DFT results

Compound  Symmetry  Case  observed  Theory  Remark  Result
V2O3  C2/c  -  optical gap = 0.66 eV (monoclinic, low-temperature insulating phase)  HSE06  -  theoretical smallest direct gap 2.21 eV
Pd5Cu6Zn  Immm  -  -  r2SCAN  -  imaginary part of the dielectric constant due to interband transitions at 3 eV 10; imaginary part of the dielectric constant due to interband transitions at 5 eV 5.6
Cs2Cu(SeO3)2  C2/m  -  -  r2SCAN  -  E(VB) − E(VB−1) in the spin channel of the valence-band maximum 0.98 eV
tetragonal FePd4Pt4  I4/mmm, tetragonal  -  -  r2SCAN  -  E_form -0.15 eV/atom
tetragonal KAg2AsO4  I-42m, tetragonal  -  -  r2SCAN  -  K 3p PDOS per atom integrated over occupied states 6.0; occupied K 3p band center relative to the valence band maximum -13.01 eV; Ag 4d PDOS per atom integrated over occupied states 9.9; occupied Ag 4d band center relative to the valence band maximum -2.33 eV; As 4s PDOS per atom integrated over occupied states 0.5; occupied As 4s band center relative to the valence band maximum -9.54 eV
rhombohedral ordered AgIn0.5Ga0.5  R-3m, rhombohedral  -  -  r2SCAN  -  bare Drude plasma energy 9.06 eV; smallest principal value of unscreened ħω_p 7.61 eV; lowest plasmon energy 10.11 eV; −Re(ε)/Im(ε) at a wavelength of 633 nm 1.6; solar-weighted absorptance of an optically thick sample 16 %; luminous transmittance of a 10 nm thick film 24 %
monoclinic C8H18Cl3FeN2O6  C2, monoclinic  -  -  HSE06  -  theoretical smallest direct gap 3.60 eV
monoclinic BaTeO4  P21/c, monoclinic  -  -  r2SCAN  -  Ba 5p PDOS per atom integrated over occupied states 5.9; occupied Ba 5p band center relative to the valence band maximum -10.09 eV; Te 5s PDOS per atom integrated over occupied states 0.7; occupied Te 5s band center relative to the valence band maximum -9.33 eV; Te 5p PDOS per atom integrated over occupied states 1.3; occupied Te 5p band center relative to the valence band maximum -5.09 eV
orthorhombic CsCuBr3  C2221, orthorhombic  -  -  r²SCAN+rVV10  -  NN Cu–Br separation 2.39 Å; NN Cs–Br separation 3.62 Å
Li4NiV3(PO4)4  Pm  -  -  r²SCAN+U  -  site-projected magnetic moment of Ni -1.71 Bohr magnetons
B2 SmRh  -  -  -  r2SCAN  -  CIELAB lightness L* 72; colour parameter a* 6; b* coordinate in CIELAB colour space 4; CIELAB chroma C* 7
CaRuAl4  Pmma  -  -  r2SCAN  -  elastic tensor component C44 60.5 GPa; elastic tensor component C55 40.7 GPa; elastic tensor component C66 77.4 GPa
rhombohedral Mg2Ir3Sn  R-3m, rhombohedral  -  -  r2SCAN  -  CIELAB lightness L* 82; colour parameter a* -1; b* coordinate in CIELAB colour space 2; CIELAB chroma C* 3
CaFe2Al10  Cmcm  -  -  r2SCAN  -  3d-projected local density of states at the Fermi level per eV per calcium atom 0.13; 3d-projected local density of states at the Fermi level per eV per iron atom 0.48; 3p-projected local density of states at the Fermi level per eV per aluminum atom 0.10
trigonal GdHoCu2O4  P-3m1, trigonal  -  -  r2SCAN  -  V/N 15.5 A^3/atom
monoclinic La3NTe3  P21/c, monoclinic  -  -  r²SCAN+rVV10  -  E_hull 29 meV atom⁻¹; cohesive energy per atom 5.45 eV/atom; ρ_calc 5.99 g cm⁻³; formation energy with SOC -1.878 eV/atom
hexagonal La3RhIrPtSn3  P-6, hexagonal  119Sn Mössbauer parameters  -  r2SCAN  -  isomer shift (IS) at the Sn site relative to CaSnO3 or SnO2 1.80 mm/s; QS(Sn) 0.96 mm/s; Vzz(Sn) -10.4 ×10²¹ V/m²; ηQ(Sn) 0.81
Ce4N2Te2Se  C2/m  -  -  r²SCAN+rVV10  -  DOS at the Fermi level (SOC included) 0.85 per eV per atom
cubic Hf3Al3C  Fd-3m, cubic  -  -  r2SCAN  -  Hf 5d PDOS per atom integrated over occupied states 3.1; occupied Hf 5d band center relative to the Fermi level -2.29 eV; Al 3p PDOS per atom integrated over occupied states 2.3; occupied Al 3p band center relative to the Fermi level -3.60 eV; C 2p PDOS per atom integrated over occupied states 3.3; occupied C 2p band center relative to the Fermi level -3.26 eV
hexagonal DyRhIn  P-62m, hexagonal  -  volume = 20.84 Å³/atom (diffraction)  r2SCAN  -  V/N 20.9 A^3/atom
trigonal CaErInCl6  P-31c, trigonal  -  -  HSE06  4f levels left out  theoretical smallest direct gap 4.69 eV
triclinic K2TlTiCl6  P-1, triclinic  -  -  r²SCAN+U+rVV10  -  V/N 28.9 A^3/atom
trigonal K3Ag2CrF9  P-3m1, trigonal  -  -  r²SCAN+U  -  plasma energy 0.61 eV; √⟨v_F²⟩ 1.08 ×10⁵ m/s; ρ·λ 168 ×10⁻¹⁶ Ω m²; smallest principal plasma frequency 0.41 eV; largest intraband plasma frequency 0.68 eV; ρλ product along the best axis 141 ×10⁻¹⁶ Ω m²
V5WAl2  Pbam  -  -  r2SCAN  -  E_form -0.16 eV/atom